According to DFT (LDA), In6P5As (C222, no. 21) (remark: doubtful: it includes the strain energy of another functional's geometry) has an E_f of -0.2 eV/atom.
According to DFT (PBEsol), monoclinic FeNbO4 (P2/c) (remark: not the ground state) has an average volume per atom of 11 Å³/atom. In experiments on it, the volume is 10.82 Å³/atom (diffraction).
According to PBE0, GaIn6P7 (R3m, no. 160) has a calculated band gap of 2.0 eV.
According to DFT (LDA), Ta2O5 (Cmmm, no. 65) (-1.2% equibiaxial strain in (001)) has an E_strain of 8.018 meV/atom and a direction-averaged in-plane stress σ_ip (positive for tension) of -8.183 GPa.
At the DFT (LDA) level, rock-salt InN (Fm-3m) (+1.5% biaxial strain in the (001) plane) shows an average volume per atom of 13 Å³/atom. Experiment gives unstrained InN (P63mc) a volume of 15.39 Å³/atom (diffraction).
At the GW (G0W0 from PBE) level, TiGe (F-43m) shows a calculated band gap of 0.5 eV.
According to GFN1-xTB (tight binding), CSi5N8 (I-4, no. 82) has an average electron effective mass of 1.00 m_e.
At the DFT (PBEsol) level, TiB (Pnma) (+2% biaxial strain in the (001) plane, other dimensions held) shows a calculated band gap of 0.0 eV. Experiment gives unstrained TiB (Pnma) a band gap of 0 eV (a metal, no gap).